tetragonal Sr4Bi2O (space group I4/mmm, No. 139)
functional: r2SCAN+rVV10
V/N: 34.5 A^3/atom

hexagonal Ti2TaN3 (space group P63/mmc, No. 194), spin-unpolarized
functional: r²SCAN
V/N: 9.9 A^3/atom

tetragonal Th3Si2 (space group P4/mbm, No. 127)
functional: r²SCAN
V/N: 25.7 A^3/atom
observed: volume 25.50 Å³/atom (diffraction)

triclinic BiRuO5 (space group P1, No. 1)
functional: r2SCAN+rVV10
V/N: 15.8 A^3/atom

Li2HfTe3 (space group C2/m)
functional: r2SCAN+rVV10
V/N: 25.5 A^3/atom

orthorhombic CdSiP2 (space group Pca21, No. 29)
functional: r²SCAN
V/N: 21.2 A^3/atom

tetragonal MnRu2Ga3 (space group P4/mmm, No. 123)
functional: r²SCAN
V/N: 13.8 A^3/atom

tetragonal FeCo2Pt (space group P4/mmm, No. 123)
functional: r²SCAN
V/N: 12.4 A^3/atom

NiFeTi3Mo17S39 (space group P1)
functional: r²SCAN
V/N: 18.4 A^3/atom

trigonal Zr4Ta9C11 (space group P-3m1, No. 164)
functional: r²SCAN
V/N: 12.4 A^3/atom

PrFeSi (space group P4/nmm), no spin
functional: r²SCAN
V/N: 19.5 A^3/atom

orthorhombic YBi2Cu3O3Se3 (space group Pmmn, No. 59)
functional: r²SCAN
V/N: 16.9 A^3/atom

P4O6 (space group P21/m)
functional: r2SCAN+rVV10
V/N: 14.8 A^3/atom
observed: volume 16.60 Å³/atom (diffraction)

rhombohedral NaCd26Se26At (space group R3m, No. 160)
functional: HSEsol
V/N: 28.4 A^3/atom

BaSrCaMgSi2O8 (space group P3m1)
functional: r²SCAN
V/N: 12.7 A^3/atom

hexagonal CuBe4AlO6 (space group P63/mmc, No. 194)
functional: r2SCAN+U
V/N: 7.8 A^3/atom